DFT results

crystal	space group	case	observed	theory	remark	result
K4ZnAs2	R-3m	(11-20) surface, 14.2 Å film	-	PBEsol+D3(BJ)	doubtful: it includes the strain energy of another functional's geometry	surface energy σ 0.53 J/m2
Ni2GeSi	Pmn21, #31	-	-	GGA-PBEsol	-	bulk elastic modulus 168 GPa
stishovite (SiO2)	P42/mnm, #136	(001) biaxial strain, ε∥ = -3.6%	unstrained SiO2 (P42/mnm): optical gap = 8.75 eV (single crystal, 290 K, optical absorption threshold)	HSE06@PBE	-	calculated width of the largest electronic gap close to EF 7.826 eV; calculated gap between the highest occupied and lowest unoccupied levels 7.826 eV
CoFe(11-20) slab	P-6m2, #187	4.9 Å thick film	-	GGA-PBEsol	doubtful: it includes the strain energy of another functional's geometry	surface energy σ 4.57 J/m2
Ga3Al3As5Sb	P3m1, #156	-	-	MACE-MPA-0 (machine-learned potential)	-	bulk elastic modulus 67 GPa
AgCuSn(100) slab	I4/mmm, #139	8.2 Å thick film	-	GGA-PBEsol	-	mean nearest-neighbour distance 2.626 Å; film thickness (nucleus to nucleus) 7.249 Å; shortest interatomic distance 2.576 Å
CsO	Immm	N substituting for O, 1 in 16	-	PW91	doubtful: it includes the strain energy of another functional's geometry	energy of substitution 2.65 eV
InAl2P2As(100) slab	Imm2, #44	4.0 Å thick film	-	PET-OMat-S (machine-learned potential)	-	surface energy σ 0.57 J/m2
ZrSiO4	I-4m2	(100) surface, 7.4 Å film	-	HSE06@PBE	-	ionization potential (IP) 7.08 eV
CoNiSi2	P21, #4	-	-	PET-OMAD-S (machine-learned potential)	-	volume 10.8 Å³ per atom
CoGa3(100) slab	P42/mnm, #136	15.7 Å thick film	-	LDA	doubtful: it includes the strain energy of another functional's geometry	surface energy σ 1.93 J/m2
Ga6PAs5	P3m1	Zn substituting for Ga (site 1 of 6), 1 in 18	-	GGA-PBEsol	-	calculated width of the largest electronic gap close to EF 0.625 eV; calculated gap between the highest occupied and lowest unoccupied levels 0.000 eV
HfZrCN(11-20) slab	R3m, #160	6.5 Å thick film	-	rev-vdW-DF2	-	work function 3.64 eV
Zn2STe(11-20) slab	P3m1, #156	8.1 Å thick film	-	HSE06@PBE	-	ionization potential (IP) 5.98 eV
In5AlPSb5	P1, #1	-	-	LDA	-	lattice constant a 4.452 Å; cell length b 8.914 Å; lattice constant c 9.969 Å; density 5.489 g/cm³; mean nearest-neighbour distance 2.667 Å; P–neighbour distance averaged over the 4 closest atoms 2.592 Å
NiAl3(010) slab	C2/m, #12	5.6 Å thick film	-	WC	-	work function 4.14 eV
InAlO3	R32, #155	neutral O vacancy (4-fold site), relative to the pure elements, supercell of 40 atoms	-	SevenNet-l3i5 (machine-learned potential)	-	formation energy E_f 3.63 eV
GaAlNP	P3m1, #156	Ga-site Fe, site fraction 1/9	-	GGA-PBEsol	-	lattice constant a 3.483 Å; lattice constant c 5.828 Å; average distance from the impurity site to the 4 nearest atoms 2.168 Å; relative change in volume per atom -0.822 %
chalcopyrite MgSiN2	I-42d	Al substituting for Si, 25% Al	undoped MgSiN2 (wurtzite-type superstructure, orthorhombic, Pna21): band gap = 5.6 eV (powder, X-ray absorption and emission spectroscopy)	WC	-	calculated width of the largest electronic gap close to EF 3.296 eV; calculated gap between the highest occupied and lowest unoccupied levels 0.000 eV
α-LiFeO2-type LiInO2(110) slab	-	9.2 Å thick film	-	WC	doubtful: it includes the strain energy of another functional's geometry	surface energy σ 1.46 J/m2
Zn4SnGeSi2N8	P1	-	-	PBE+D3	-	formation energy from the elements -0.58 eV/atom
Ge2Si(100) slab	C2/m, #12	5.9-Å-thick slab passivated with hydrogen	-	LDA	-	calculated lowest direct bandgap 1.523 eV
Mo6PtAl	Pm-3	Zn substituting for Al, 1 in 4	-	optB86b-vdW	-	density of states within about 0.4 eV of the Fermi energy 0.718 states/eV per atom
SnSi5Ge6	P3m1, #156	neutral Ge vacancy (site 5 of 6), relative to the pure elements, supercell of 48 atoms	-	PET-OMat-S (machine-learned potential)	-	formation energy E_f 0.77 eV
perovskite LaScO3(001) slab	-	5.6 Å thick film	bulk LaScO3 (Pnma): band gap = 6.0 eV (onset of optical conductivity)	GGA-PBEsol	-	calculated lowest direct bandgap 3.506 eV
zincblende ZnS	-	Zn-site Ag, 25% Ag doping	-	GGA-PBEsol	doubtful	net μ_spin per cell 0.311 Bohr magnetons; largest on-site spin moment 0.079 Bohr magnetons
delafossite PdCoO2	-	O-site N, 25% N doping	-	GGA-PBE	-	lattice constant a 2.859 Å; lattice constant c 17.82 Å; average distance from the impurity site to the 4 nearest atoms 1.878 Å; relative change in volume per atom -0.349 %
Ge3Sn3N8	C2, #5	-	-	WC	doubtful: it includes the strain energy of another functional's geometry	formation energy from the elements 0.09 eV/atom
Cd2SeS	P-4m2, #115	neutral Cd vacancy (next to 4 Se), 24 atoms per supercell	-	LDA	doubtful	net μ_spin per cell 0.289 Bohr magnetons; largest on-site spin moment 0.055 Bohr magnetons
α-SnO	-	isolated sheet, N = 4 layers	SnO (P4/nmm): electron affinity = 3.8 eV (printed film about 4 nm thick, UPS)	rev-vdW-DF2	-	EA 3.95 eV
Au2AlSn(11-20) slab	P-6m2, #187	4.1 Å thick film	-	GGA-PBEsol	-	work function 4.56 eV
ScAlN2(11-20) slab	P-6m2, #187	7.0 Å thick film	-	HSE	-	ionization potential (IP) 3.99 eV